DFT results

Calculations on ScCu3AuSn [R3m, #160] with r²SCAN yield a density of states within about 0.4 eV of the Fermi level of 0.505 states/eV per atom and a highest zone-centre vibration of the computed cell of 282.8 cm⁻¹.

With r2SCAN+SOC, we obtain for La2CuOsSi6 [Amm2, #38] a density of states within about 0.4 eV of the Fermi level of 0.310 states/eV per atom and an energy of mixing from LaCuSi3 and LaOsSi3 in the I4mm structure of -23.64 meV/atom.

With mBEEF, we obtain for MnGaSn [I4mm, #107] ((001) plane strained biaxially by +1.5%, remaining dimensions unchanged) a density of states within about 0.4 eV of the Fermi level of 0.552 states/eV per atom and a largest spin moment on one atom of 3.914 μB.

Calculations on MoTi5N6 [P4/mmm, #123] (lattice parameters set to ZrTi5N6 values) with LDA yield a density of states within about 0.4 eV of the Fermi level of 0.516 states/eV per atom.

With r2SCAN+D3(BJ)+SOC, we obtain for Zn2Sn2AsBiSb2 [C2, #5] a density of states within about 0.4 eV of the Fermi level of 0.050 states/eV per atom and an energy of mixing from Zn2Sn2AsSb3 and Zn2Sn2AsBi3 in the C2 structure of -1.380 meV/atom.

With PBEsol, we obtain for La4Cu3Ge [Pmm2, #25] a density of states within about 0.4 eV of the Fermi level of 1.057 states/eV per atom and a highest zone-centre vibration of the computed cell of 182.4 cm⁻¹.

Calculations on ordered Ta0.5Nb0.5Ti0.5Hf1.5Si2 [Pm, #6] with PBEsol yield a density of states within about 0.4 eV of the Fermi level of 0.520 states/eV per atom, a shear modulus (Hill average) of 115.7 GPa, a Young's modulus (Hill average) of 283.9 GPa, a highest zone-centre vibration of the computed cell of 458.9 cm⁻¹, an energy of mixing from TaTiNb4Si4 and TaTiHf4Si4 in the P4/m structure of -4.037 meV/atom and a Poisson's ratio (Hill average) of 0.226.

With r²SCAN, we obtain for Zr4TiMoN6 [P3m1, #156] a density of states within about 0.4 eV of the Fermi level of 0.425 states/eV per atom.

With HSE06, we obtain for Lu2Sc4Bi3Te3 [C2/m, #12] a density of states within about 0.4 eV of the Fermi level of 0.435 states/eV per atom and an energy of mixing from Sc2BiTe and Lu2BiTe in the R-3m structure of 3.439 meV/atom.

Calculations on ordered NbS0.75Se1.25 [P3m1, #156] ([1-100] axis strained uniaxially by +1.2%) with rVV10 yield a density of states within about 0.4 eV of the Fermi level of 0.750 states/eV per atom, an energy relative to the unstrained cell of 1.288 meV/atom and a uniaxial stress, positive in tension of 1.454 GPa.

Calculations on TaRu [Cmmm, #65] with LDA yield a density of states within about 0.4 eV of the Fermi level of 0.849 states/eV per atom.

Calculations on Zr3Au6Fe2Co [C2/m] with PBEsol yield a density of states within about 0.4 eV of the Fermi level of 0.700 states/eV per atom, a shear modulus (Hill average) of 63.19 GPa, a Young's modulus (Hill average) of 170.2 GPa, a Poisson's ratio (Hill average) of 0.346, a longitudinal speed of sound in a polycrystal of 4.369 km/s and a transverse speed of sound in a polycrystal of 2.119 km/s.

Calculations on Y3LuZn2In2 [I4mm] with PBEsol yield a density of states within about 0.4 eV of the Fermi level of 0.658 states/eV per atom, a shear modulus (Hill average) of 37.90 GPa, a Young's modulus (Hill average) of 95.90 GPa, a highest zone-centre vibration of the computed cell of 182.7 cm⁻¹, an energy of mixing from Y2ZnIn and Lu2ZnIn in the P4/mmm structure of 0.625 meV/atom and a Poisson's ratio (Hill average) of 0.265.

Calculations on antiperovskite Mn3SnN [Pm-3m] with PBEsol yield a density of states within about 0.4 eV of the Fermi level of 0.931 states/eV per atom, a spin polarisation near the Fermi level of -21.68 % and a largest spin moment on one atom of 0.787 μB. As measured, it has an ordered moment of 2.5 μB (powder, for Mn, 250 K, neutron diffraction).

Calculations on ordered PdSe0.75S1.25 [P3m1, #156] with rVV10 yield a density of states within about 0.4 eV of the Fermi level of 0.387 states/eV per atom.

With LDA, we obtain for silver(II) hexafluoroantimonate (AgSb2F12) [P-1, #2] a density of states within about 0.4 eV of the Fermi level of 0.255 states/eV per atom.

With PBEsol, we obtain for Fe3S4 [Fd-3m] (at 5 GPa) (remark: doubtful) a density of states within about 0.4 eV of the Fermi level of 0.930 states/eV per atom, a spin polarisation near the Fermi level of -34.61 % and a largest spin moment on one atom of 1.248 μB.

Calculations on ordered Hf0.25Zr0.75Se1.5Te0.5 [P3m1, #156] with rev-vdW-DF2 yield a density of states within about 0.4 eV of the Fermi level of 0.240 states/eV per atom.

With HSE06, we obtain for Ba2Ag2SO3 [Fmmm, #69] a density of states within about 0.4 eV of the Fermi level of 0.154 states/eV per atom, a shear modulus (Hill average) of 32.79 GPa, a Young's modulus (Hill average) of 85.77 GPa, a highest zone-centre vibration of the computed cell of 521.9 cm⁻¹, a Poisson's ratio (Hill average) of 0.308 and a longitudinal speed of sound in a polycrystal of 4.390 km/s.

With r2SCAN+SOC, we obtain for Ni3Au3Ag2 [Fmm2, #42] (remark: doubtful) a density of states within about 0.4 eV of the Fermi level of 0.795 states/eV per atom and a largest spin moment on one atom of 0.557 μB.

With LDA, we obtain for Cr4IrRh3 [I4/mmm, #139] a density of states within about 0.4 eV of the Fermi level of 1.072 states/eV per atom.

With rev-vdW-DF2, we obtain for ordered SnCd2Se0.5Te2.5 [P3m1, #156] (remark: doubtful) a density of states within about 0.4 eV of the Fermi level of 0.317 states/eV per atom.

Calculations on ordered MoS1.5Se0.5 [Imm2, #44] with HSE06 yield a density of states within about 0.4 eV of the Fermi level of 0.298 states/eV per atom.

Calculations on LaAg4 [I4/mmm, #139] with mBEEF yield a density of states within about 0.4 eV of the Fermi level of 0.428 states/eV per atom.